GGA-PBEsol predicts that Hf3Ta2C3N2 (I4/mmm) has a density of states N(E) averaged over approximately E$_{F}$ ± 0.2 eV of 0.303 states/eV per atom, a Hill shear modulus of 196.9 GPa, a Hill-averaged Young's modulus of 483.2 GPa, an elastic constant C$_{11}$ of 548.7 GPa, an elastic constant C$_{12}$ of 234.1 GPa and an elastic constant C$_{13}$ of 119.0 GPa. r²SCAN predicts that Zr3Sc3Rh4In6 (Amm2) has a volume per atom of 20 A^3/atom. r²SCAN gives In$_{7}$Te$_{10}$ (R32) a volume per atom of 38 A^3/atom. When it is measured, the volume is 35.52 Å³/atom (diffraction). GGA-PBEsol predicts that EuRh2 (Fd-3m) (-1.2% biaxial strain in the (001) plane) has a volume per atom of 17 A^3/atom. In the lab, unstrained EuRh2 (Fd-3m) shows a volume of 17.73 Å³/atom (diffraction). r²SCAN+D3(BJ) predicts that TeBr (P$\bar{1}$) (constrained to the TeI lattice) has an avg. NN distance r$_{NN}$ of 2.754 Å and a mean first-shell distance ⟨R⟩ for the Br site of 2.815 Å. PBEsol+SOC predicts that an ultrathin sheet of PuBr$_{3}$ (remark: doubtful) has a work function of 5.2 eV. GGA-PBEsol gives Ti$_{4}$Mn$_{3}$Fe (I4/mmm) (I4/mmm-ordered, unlike-pair fraction 42%) a density of states N(E) averaged over approximately E$_{F}$ ± 0.4 eV of 1.053 states/eV per atom and a ΔE vs. P4/mmm order of -0.912 meV/atom. PET-OMat-S (machine-learned potential) predicts that PbGe$_{3}$ (P$\bar{4}$m2) (remark: without LO-TO splitting) has a top zone-centre optical mode of 231 cm^-1. r²SCAN+D3(BJ) gives Sr$_{2}$SeI$_{2}$ (P$\bar{3}$m1) (constrained to the Sr$_{2}$TeI$_{2}$ lattice) an avg. NN distance r$_{NN}$ of 3.258 Å and a mean Se-site bond distance (CN = 6) of 3.237 Å. N12 predicts that Mn$_{3}$Fe$_{3}$PtPd (P4mm) (constrained to the Mn$_{3}$Fe$_{3}$PtNi lattice) (remark: doubtful) has a density of states N(E) averaged over approximately E$_{F}$ ± 0.2 eV of 1.220 states/eV per atom, a near-E$_{F}$ spin polarization of -3.73 % and a maximum site-projected spin moment of 1.772 Bohr magnetons. PET-OMat-S (machine-learned potential) gives MoNi$_{5}$Al$_{4}$ (P4/mmm) (+1% (001) biaxial strain) a volume per atom of 12 A^3/atom. r²SCAN gives MnFe$_{2}$MgN (P4/mmm) (+2% biaxial strain parallel to (001), zero out-of-plane strain) (remark: doubtful: it relaxed to a cell whose proportions differ from the given one's by over 8%) a density of states N(E) averaged over approximately E$_{F}$ ± 0.2 eV of 0.509 states/eV per atom, a near-E$_{F}$ spin polarization of -77.01 %, a maximum site-projected spin moment of 3.301 Bohr magnetons, an orbital moment m$_{orb}$ of the most strongly magnetic element of 0.039 Bohr magnetons, an E$_{strained}$ − E$_{unstrained}$ of 12.02 meV/atom and an average in-plane stress (tensile positive) of 7.353 GPa. DFT-LDA gives CaHfN$_{2}$ (Imma) (C2/m configuration) (remark: doubtful: it includes the strain energy of another functional's geometry) an enthalpy of formation of -2.1 eV/atom. GGA-PBEsol gives LuNi5 (P6/mmm) a mass density of 10.17 g/cm^3, an avg. NN distance r$_{NN}$ of 2.443 Å, a cell parameter a of 4.762 Å, a c-axis length of 3.896 Å and a mean Lu-site bond distance (CN = 18) of 2.967 Å. Experimentally, it has a = 4.834, c = 3.969 Å (diffraction). vdW-DF3-opt1 gives ε-TiO (+1.5% (0001) biaxial strain) (remark: doubtful: the average over energy may be far from the value at the Fermi level itself, and can even change the other way) a density of states N(E) averaged over approximately E$_{F}$ ± 0.2 eV of 0.153 states/eV per atom. HSE predicts that Sc3Au2Zn2In2 (Cm) has a volume per atom of 20 A^3/atom.